Simulation summary

- ThCr2Si2-type GdIr2Si2, +2% (001) biaxial strain, out-of-plane dimension fixed: MGGAC magnetic moment 0.0 μB per atom
- VGeO4 (space group #82), [001] axis strained uniaxially by -3%: HSE06 magnetic moment 0.2 μB per atom
- AlB2-type MnB2: WC magnetic moment 0.0 μB per atom; vs expt.: saturation moment per atom 0.0633 μB (AlB2 type)
- Gd3Ag2Al (space group P4/mmm): r²SCAN magnetic moment 3.8 μB per atom
- FeCo2InGa3 (space group C2/m): r²SCAN (remark: doubtful) magnetic moment 0.0 μB per atom
- γ′-TiCo3: MS-B86bl (remark: doubtful) magnetic moment 0.7 μB per atom
- BaFeSeO6 (space group #149), in the unit cell of BaFeTeO6: TASK (remark: doubtful) magnetic moment 0.4 μB per atom
- MnNi3Ga2 (space group #164), +1.5% (0001) biaxial strain, out-of-plane dimension fixed: HSE06 magnetic moment 1.0 μB per atom
- Mn8C3N (space group #12): r2SCAN+rVV10 magnetic moment 1.7 μB per atom
- CoPt7Ge2 (space group #8): r2SCAN+rVV10 magnetic moment 0.2 μB per atom
- CeCuGe (space group #194), (0001) biaxial strain, ε = -0.8%: PBEsol magnetic moment 0.3 μB per atom; vs expt.: unstrained CeCuGe (P63/mmc): saturation moment per atom 0.4 μB (powder, 4.2 K, magnetization to 35 T extrapolated to zero field)
- Ni3Sn-type Ni3In, [1-100] axis strained uniaxially by -1.6%: WC magnetic moment 0.1 μB per atom
- CoGe2 (space group #189): r²SCAN magnetic moment 0.2 μB per atom
- Sc5Co4Ni (space group #123): rMS-RPBEl magnetic moment 0.1 μB per atom
- MnPt2Ni9 (space group #164): LDA (VWN) magnetic moment 0.8 μB per atom
- Ti2CuPd5 (space group I4/mmm): HSEsol magnetic moment 0.2 μB per atom
- ZrMn2Ti3Nb3Au3 (space group #35): r²SCAN magnetic moment 0.4 μB per atom
- SrCo2In2 (space group #139), in the unit cell of SrIr2In2: BEEF-vdW magnetic moment 0.5 μB per atom
- Cs2KMoBr6 (space group #225): LDA magnetic moment 0.3 μB per atom
- RbCeS2 (space group #166), [1-100] axis strained uniaxially by +2.4%: r²SCAN magnetic moment 0.2 μB per atom
- FeNi2MgN (space group #123): HSE06 magnetic moment 0.6 μB per atom
- ErSeF (space group P4/nmm): r²SCAN magnetic moment 1.0 μB per atom
- VRu2Si (space group #225), at 2.5 GPa: r2SCAN-L (remark: not the ground state) magnetic moment 0.2 μB per atom
- CdHg2Mn2O5 (space group #160): PBEsol magnetic moment 0.9 μB per atom
- Zr2VCrGe2 (space group #71): PBEsol magnetic moment 0.0 μB per atom
- NiWO4 (space group P2/c), +1.5% biaxial strain in the (010) plane: r²SCAN (remark: not the ground state) magnetic moment 0.3 μB per atom
- Hf5Co3 (space group #123): SCAN magnetic moment 0.4 μB per atom
- K3La2TbS6 (space group #12): HSE06 magnetic moment 0.5 μB per atom
- Cu3AlNi2O6 (space group C2/m): PBEsol+U magnetic moment 0.2 μB per atom
- ZrVBr6 (space group #162), at 4.5 GPa: LDA magnetic moment 0.0 μB per atom
- Ba2HfMnO6 (space group Fm-3m): HSE06 (remark: not the ground state) magnetic moment 0.3 μB per atom
- W2V2SSe7 (space group P3m1), on the lattice of W2Mo2SSe7: rVV10 magnetic moment 0.2 μB per atom